{"compound": "Cs₂KAs", "space_group": "P6₃/mmc, no. 194", "method": "r²SCAN", "electronic permittivity by r2SCAN": 6.63}
{"compound": "magnesium hexafluorozirconate", "space_group": "P4₂/m, no. 84", "method": "r²SCAN", "electronic permittivity by r2SCAN": 2.45}
{"compound": "anti-Ruddlesden-Popper Sr4Sb2O", "space_group": "I4/mmm", "method": "r²SCAN", "electronic permittivity by r2SCAN": 7.18}
{"compound": "Sr2LuSbO6", "space_group": "I4/m", "method": "r²SCAN", "electronic permittivity by r2SCAN": 3.76}
{"compound": "wolframite-type gallium tantalate", "method": "r²SCAN", "electronic permittivity by r2SCAN": 4.63}
{"compound": "Mg₃Sc₂Si₃O₁₂", "space_group": "Pnma, no. 62", "method": "r²SCAN", "electronic permittivity by r2SCAN": 3.03}
{"compound": "Tl₃SbSe₃", "space_group": "R3m, no. 160", "method": "r²SCAN", "electronic permittivity by r2SCAN": 10.96}
{"compound": "Si₃O₄BrCl₃", "space_group": "C2, no. 5", "method": "r²SCAN", "electronic permittivity by r2SCAN": 1.94}
{"compound": "YCu₃Se₃", "space_group": "R-3, no. 148", "method": "r²SCAN", "electronic permittivity by r2SCAN": 9.80}
{"compound": "MgSe", "space_group": "P42/mnm", "method": "r²SCAN", "electronic permittivity by r2SCAN": 4.08, "measured": "MgSe (rock-salt, Fm-3m): electronic permittivity = 5.95"}
{"compound": "aluminum phosphate", "space_group": "P2₁, no. 4", "method": "r²SCAN", "electronic permittivity by r2SCAN": 2.05, "measured": "AlPO4 (P3221): electronic permittivity = 2.35 (along c, optical value quoted from Weber's handbook)"}
{"compound": "sodium lutetium tungstate", "space_group": "I-4, no. 82", "method": "r²SCAN", "electronic permittivity by r2SCAN": 3.87}
{"compound": "K₂TlLa₃Se₆", "space_group": "C2/m, no. 12", "method": "r²SCAN", "electronic permittivity by r2SCAN": 5.61}
{"compound": "Bi2Si2O7", "space_group": "P-1", "method": "r²SCAN", "electronic permittivity by r2SCAN": 3.92}
{"compound": "calcium azide", "space_group": "I422, no. 97", "method": "r²SCAN", "electronic permittivity by r2SCAN": 3.06}
{"compound": "NbS4", "space_group": "C2/m", "method": "r²SCAN", "electronic permittivity by r2SCAN": 6.17}
{"compound": "Sr₅CaAl₂O₈F₂", "space_group": "Fmm2, no. 42", "method": "r²SCAN", "electronic permittivity by r2SCAN": 3.20}
{"compound": "Si₂(CN₂)N₂", "space_group": "Aea2, no. 41", "method": "r²SCAN", "electronic permittivity by r2SCAN": 3.34}
{"compound": "orthorhombic lanthanum scandate", "space_group": "Pnma, no. 62", "method": "r²SCAN", "electronic permittivity by r2SCAN": 4.63}
{"compound": "Cu₃ScS₃", "space_group": "P-31m, no. 162", "method": "r²SCAN", "electronic permittivity by r2SCAN": 10.65}
{"compound": "tetragonal strontium titanate", "space_group": "I4/mcm, no. 140", "method": "r²SCAN", "electronic permittivity by r2SCAN": 5.65, "measured": "SrTiO3 (cubic perovskite, Pm-3m): electronic permittivity = 5.1 (single crystal, ellipsometry)"}
{"compound": "strontium hydroxyfluoride", "space_group": "Cm, no. 8", "method": "r²SCAN", "electronic permittivity by r2SCAN": 2.55}
{"compound": "SnO", "space_group": "P63cm", "method": "r²SCAN", "electronic permittivity by r2SCAN": 7.26}
{"compound": "LuMoO4(OH)", "space_group": "C2/c", "method": "r²SCAN", "electronic permittivity by r2SCAN": 2.88}